Simulation summary

## Mo<sub>7</sub>Tc in P4/mmm, (112)-oriented surface
r²SCAN results
E<sub>vac</sub> − E<sub>F</sub>: 4.6 eV

## CdBe<sub>2</sub>Se<sub>3</sub> in Cmc2<sub>1</sub>
r2SCAN+rVV10 results
G-modulus: 36 GPa
modulus of elasticity in tension: 92 GPa

## K<sub>3</sub>NbO(AsO<sub>4</sub>)<sub>2</sub> in Pnma
r2SCANh results
ΔE<sub>f</sub>: -2.1 eV per atom

## SrSnTeO<sub>6</sub> in P312
MPB, on r2SCAN with the gap of HSE06 results
min. wavelength for anomalous dispersion (negative β<sub>2</sub>) in a waveguide: 635 nm

## LaNb<sub>7</sub>O<sub>19</sub> in P321
r2SCAN+rVV10 results
ΔE<sub>f</sub>: -3.1 eV per atom

## PrRu₂SiC in No. 63
r²SCAN results
bulk elastic modulus: 184 GPa

## CaBe2Ge2-type GdIr<sub>2</sub>Si<sub>2</sub>, (102)-oriented surface
r2SCAN+rVV10 results
E<sub>surf</sub>: 2.2 J/m^2

## ScInS<sub>3</sub> in Cmc2<sub>1</sub>
r²SCAN results
ion-clamped dielectric constant: 6.19

## Cd(OH)Cl in P6<sub>3</sub>mc
HSE06+D3 results
remark: with a line 82% as strong at 3782 cm⁻¹
wavenumber of the most intense infrared band calculated with HSE06: 739 1/cm

## spinel Lu<sub>2</sub>MgS<sub>4</sub>
HSE06 results
atomic volume: 24 A^3/atom
expt.: volume 23.44 Å³/atom (diffraction)

## Ba<sub>4</sub>SnAs<sub>4</sub> in P4<sub>2</sub>/nmc
r2SCAN+rVV10 results
G-modulus: 19 GPa
modulus of elasticity in tension: 50 GPa

## Ca3Al2P4 in C2/c
AMSET without the carriers' screening of phonons (r2SCAN's bands fitted to HSE06's, with spin-orbit coupling) results
p-type carrier mobility at 600 K computed with AMSET: 24 cm² V⁻¹ s⁻¹
AMSET power factor S²σ at optimal hole doping at 600 K: 3.9 μW/(cm K²)
S (AMSET, p = 10¹⁹ cm⁻³, T = 600 K): 282 uV/K
dimensionless figure of merit at 600 K, optimized over hole concentration, for an assumed phonon thermal conductivity: 0.20
μ<sub>h</sub> (AMSET, 600 K, second-best axis): 15 cm² V⁻¹ s⁻¹
polar optical phonon scattering rate of holes in the pure crystal at 600 K: 150.6 per ps

## Sb<sub>2</sub>Te<sub>2</sub>S in R-3m, temperature: 600, bands: hse06, doping: 19
Boltzmann transport at a constant relaxation time (r2SCAN's bands fitted to HSE06's, with spin-orbit coupling) results
p-type Seebeck coefficient S (10¹⁹ cm⁻³, 600 K, CRTA): 267 uV/K
hole conductivity effective mass at 600 K and a carrier concentration of 10¹⁹ cm⁻³: 0.17 mₑ
N<sub>v</sub>*K* (p-type, 10¹⁹ cm⁻³, 600 K): 3.8
p-type power factor maximised over carrier concentration at 600 K for a 10 fs scattering time: 51.3 μW/(cm K²)
doping-optimized p-type power factor along the most favorable axis at 600 K for a 10 fs scattering time: 56.0 μW/(cm K²)
ratio of the maximum p-type power factor along the best axis to the worst-axis power factor at the same carrier concentration and 600 K: 1.3

## Cd<sub>2</sub>GeSe<sub>4</sub> in I-4
a fit to the RPA's screening (on r2SCAN's bands) results
reciprocal screening length: 1.20 Å⁻¹

## Bi<sub>2</sub>SnTe<sub>4</sub> in R-3m
HSE06 results
remark: without spin-orbit coupling
calculated E<sub>gap</sub>: 0.7 eV

## Zn<sub>2</sub>Ge<sub>2</sub>SbAs<sub>3</sub> in C2
HSE06 results
calculated direct gap E<sub>g</sub>^dir: 0.72 eV
mass density: 5.35 g/cm3
E<sub>hull</sub> (compound itself excluded from the hull): 22 meV/atom

## delafossite CuInO2 in R-3m
HSE06 results
ΔE<sub>f</sub>: -1.2 eV per atom

## CdAl<sub>4</sub>As<sub>4</sub>S in R3m
r²SCAN results
atomic volume: 23 A^3/atom

## MnNi3Ga in Cmmm
r²SCAN results
highest magnetic moment on any atom: 3.57 μB
μ<sub>0M</sub>: 0.00 T
magnitude of the spin polarization at the Fermi level: 0.00 %
energy advantage of parallel spin alignment over the best alternative arrangement: -90 meV per magnetic atom

## Ni<sub>3</sub>AlO<sub>6</sub> in R3, gap: HSE06, wavelength: 248, period: 100, width: 30, height: 150
an index that was given by hand results
remark: with an index that was given by hand
wire-grid polarizer extinction ratio at 248 nm: 16.4 dB
TM transmittance of the wire-grid polarizer at 248 nm: 45 %
optical constant n of the film at a wavelength of 248 nm: 1.74
film extinction coefficient at 248 nm: 1.21

## Mg<sub>5</sub>Cd<sub>2</sub>In<sub>5</sub> in C2/m
r²SCAN results
magnetization M: 0.0 μB/atom

## AlTe in P6<sub>3</sub>/mmc
DD-r2SCANH with spin-orbit coupling results
calculated E<sub>gap</sub>: 1.7 eV

## Mg<sub>4</sub>TeSe<sub>2</sub>S in Pmn2<sub>1</sub>
r²SCAN results
magnetization M: 0.0 μB/atom

## Ca<sub>2</sub>Ni<sub>4</sub>In<sub>3</sub> in Cmce
r2SCAN, with independent particles results
film extinction coefficient at 365 nm: 2.37
optical constant n of the film at a wavelength of 365 nm: 1.84

## ThGeO4 in I41/amd
Boltzmann equation in r2SCAN results
relative coherence contribution to the lattice thermal conductivity at 300 K (BTE, r2SCAN): 2.54 %
anisotropy factor κ<sub>lat</sub>(max)/κ<sub>lat</sub>(min) at T = 300 K from the BTE with the r2SCAN meta-GGA: 1.15
lattice thermal conductivity along the least conductive direction at 300 K (BTE, r2SCAN): 10.69 W m⁻¹ K⁻¹
average relative linewidth ⟨Γ/ω⟩ at 300 K from the r2SCAN phonon Boltzmann equation: 1.29 %
average lattice thermal conductivity at 300 K (r2SCAN): 11.22 W m⁻¹ K⁻¹

## Sm<sub>2</sub>Ho<sub>3</sub>Si<sub>4</sub> in P2<sub>1</sub>/c
r²SCAN results
mass density: 7.14 g/cm3
E<sub>hull</sub> (compound itself excluded from the hull): -15 meV/atom
electronic DOS g(E<sub>F</sub>): 0.64 per eV per atom

## L10 FePd in P4/mmm
r2SCAN+DMFT at 600 K with a fixed double counting results
paramagnetic-state power factor at 600 K from dynamical mean-field theory: 1.0 μW/(cm K²)

## CaGdPd<sub>2</sub>As<sub>2</sub> in Pmn2<sub>1</sub>
r²SCAN results
remark: the magnetic order is undecided
magnetization M: 0.0 μB/atom

## Sc<sub>2</sub>ZnSi<sub>2</sub> in C2/m
phonons alone in r2SCAN, at 300 K results
electron mean free path λ at 300 K (r2SCAN, with any SOC correction): 4.7 nm
resistivity due to phonon scattering at 300 K, calculated with the r2SCAN functional and any correction for spin-orbit interaction: 56.28 μΩ·cm

## V<sub>2</sub>Al<sub>3</sub> in P4/m
r²SCAN results
ΔE<sub>f</sub>: -0.3 eV per atom

## ScFeCo<sub>2</sub> in Fm-3m
r²SCAN results
bulk elastic modulus: 143 GPa

## defect chalcopyrite ZnAl<sub>2</sub>Te<sub>4</sub>
r2SCAN+rVV10, harmonic results
lowest cell-doubling phonon frequency (r2SCAN, negative if imaginary): 39 1/cm
ω<sub>max</sub>(Γ) (r2SCAN, no LO-TO splitting): 330 1/cm
lowest Γ-point optical phonon frequency (r2SCAN, negative if imaginary): 64 1/cm
r²SCAN mean phonon frequency: 160 1/cm
phonon zero-point energy computed with the r2SCAN functional: 29.8 meV/atom
ω<sub>upper</sub>/ω<sub>lower</sub> of the lowest phonon gap (r2SCAN, 1 if none): 1.11